Computed values

Task: estimate the HSE06 hybrid DFT result for α-TeO2.
Answer: calculated band gap 4.16 eV
As measured, it has a band gap of 3.58 eV (powder, 295 K, diffuse reflectance).

Q: What does r2SCAN shifted to the HSE06 gap give for CuCN2 (Cmcm)?
A: The refractive index at long wavelengths is 3.00, the electronic permittivity is 9.00, the birefringence at long wavelengths is 2.530, the onset of direct absorption at 1 per μm is 2.29 eV, the calculated onset above band gap is 0.30 eV and the onset of direct absorption at 10 per μm is 2.29 eV.

Task: estimate the r2SCAN meta-GGA result for the 193Ir Mössbauer effect in IrPSe (Pmn2_1).
Answer: isomer shift against Ir metal (Ir) 0.06 mm/s

Task: estimate the r2SCAN meta-GGA result for V4Pt2CN (P-3m1).
Answer: interband ε2 (3 eV) 15 and interband ε2 (5 eV) 11

Task: estimate the r2SCAN meta-GGA result for V2Pd8Pt (C2/m).
Answer: sizes of spin moments (with spin-orbit coupling, V) 1.50 μB and net spin moment (with spin-orbit coupling) 3.24 μB per formula unit

Q: What does r2SCAN meta-GGA give for La2Cu3In (Fmmm)?
A: The electrons per atom (filled shells, La 5d) is 2.2, the band centre from the Fermi level (filled shells, La 5d) is -2.06 eV, the electrons per atom (filled shells, La 4f) is 0.2, the band centre from the Fermi level (filled shells, La 4f) is -1.51 eV, the electrons per atom (filled shells, Cu 3d) is 9.7 and the band centre from the Fermi level (filled shells, Cu 3d) is -3.02 eV.

Task: estimate the r2SCAN meta-GGA result for LaMg11Rh (C2/m).
Answer: states at the Fermi level 0.53 per eV per atom

Q: What does r2SCAN meta-GGA give for VFe6Al5 (C2/m)?
A: The shear modulus is 101 GPa, the Young's modulus is 233 GPa, the Poisson ratio is 0.15, the density is 5.93 g/cm³, the hydrostatic bulk modulus is 109 GPa and the universal anisotropy index is 0.39.

Task: estimate the r2SCAN meta-GGA result for Y4Pt5Cu (C2/m).
Answer: states at the Fermi level per eV per atom of its element (Y 4d) 0.49, states at the Fermi level per eV per atom of its element (Pt 5d) 0.13 and states at the Fermi level per eV per atom of its element (Cu 3d) 0.13

Q: What does r2SCAN+rVV10 give for La6Co2Rh (P-31m)?
A: The elastic constant (C11) is 44.8 GPa, the elastic constant (C12) is 20.1 GPa, the elastic constant (C13) is 11.4 GPa, the elastic constant (C33) is 23.7 GPa, the elastic constant (C44) is 3.3 GPa and the elastic constant (C15) is 3.3 GPa.

Task: estimate the r2SCAN meta-GGA result for TiTa4Ir5 (P4/mmm).
Answer: states at the Fermi level 0.68 per eV per atom

Q: What does r2SCAN meta-GGA give for La4CuIn12 (Im-3m)?
A: The electrons per atom (filled shells, In 5s) is 1.1, the band centre from the Fermi level (filled shells, In 5s) is -5.40 eV, the electrons per atom (filled shells, In 5p) is 1.9 and the band centre from the Fermi level (filled shells, In 5p) is -2.75 eV.

Task: estimate the r2SCAN meta-GGA result for SrZnIn2 (Cmcm).
Answer: reflectance (450 nm) 54 %, reflectance (550 nm) 55 %, reflectance (633 nm) 54 % and reflectance (650 nm) 54 %

Task: estimate the r2SCAN+rVV10 result for Sr6AsP3 (P2_1/c).
Answer: distance to the next valence band 0.00 eV

Q: What does r2SCAN meta-GGA give for Ba2Pd6PtSb (C2/m)?
A: The elastic constant (C44) is 26.8 GPa, the elastic constant (C55) is 34.0 GPa, the elastic constant (C66) is 37.8 GPa, the elastic constant (C15) is -15.4 GPa, the elastic constant (C25) is -19.1 GPa and the elastic constant (C35) is -14.8 GPa.

Task: estimate the r2SCAN+rVV10 result for Sn6GeF16 (C2/c).
Answer: mean Bader charge (Sn) 1.63 e, mean Bader charge (Ge) 2.80 e and mean Bader charge (F) -0.79 e

Q: What does r2SCAN meta-GGA give for Ho5Ir3 (P63/mcm)?
A: The interband ε2 (0.5 eV) is 61, the interband ε2 (0.75 eV) is 48, the interband ε2 (1 eV) is 42, the interband ε2 (1.25 eV) is 41, the interband ε2 (1.5 eV) is 32 and the interband ε2 (2 eV) is 22.

Q: What does r2SCAN+rVV10 give for CsGd2CuSe3S (Cmcm)?
A: The mean spins with what they induce (Gd) is 7 μB.

Task: estimate the r2SCAN+rVV10 result for Ag2AuSiTe4 (I-42m).
Answer: plasma frequency 2.65 eV, rms Fermi velocity 3.48 ×10⁵ m/s, resistivity times mean free path 26.6 ×10⁻¹⁶ Ω m², lowest plasma frequency 2.54 eV, highest plasma frequency 2.70 eV and resistivity times mean free path along best axis 24.5 ×10⁻¹⁶ Ω m²

Q: What does r2SCAN meta-GGA give for La3Pt7Au2 (R-3m)?
A: The permittivity at 633 nm (ε1) is -1.1 and the permittivity at 633 nm (ε2) is 24.

Task: estimate the r2SCAN meta-GGA result for SrPtCu2 (R3m).
Answer: states at the Fermi level per eV per atom of its element (Sr 4d) 0.36, states at the Fermi level per eV per atom of its element (Pt 5d) 0.26 and states at the Fermi level per eV per atom of its element (Cu 3d) 0.12

Q: What does r2SCAN+U give for Ca3CoScO6 (R-3c)?
A: The field gradient Vzz (O) is 6.00 ×10²¹ V/m², the field gradient's asymmetry (O) is 0.22, the quadrupole coupling size (O) is 3.72 MHz and the highest NQR line (O) is 1.10 MHz.

Q: What does r2SCAN meta-GGA give for Y2NiRh4As3 (P-4m2)?
A: The mean Bader basin volume (Y) is 15.1 Å³, the mean Bader basin volume (Ni) is 12.9 Å³, the mean Bader basin volume (Rh) is 18.6 Å³ and the mean Bader basin volume (As) is 17.6 Å³.

Q: What does r2SCAN+rVV10 give for In8Bi3 (C2/m)?
A: The interband ε2 (0.5 eV) is 159, the interband ε2 (0.75 eV) is 79, the interband ε2 (1 eV) is 48, the interband ε2 (1.25 eV) is 41, the interband ε2 (1.5 eV) is 39 and the interband ε2 (2 eV) is 28.